DFT results

Formula	Space group	Theory	Remark	Spin moment per Ni atom [μ_B]	measured
nickel molybdenum oxide (Ni2Mo3O8)	P63mc	r2SCAN+D3	D3 may have made this false	1.63	ordered moment = 1.47 μB (hexagonal, polar honeycomb M2Mo3O8 type, single crystal, for Ni, 2 K, single-crystal neutron diffraction)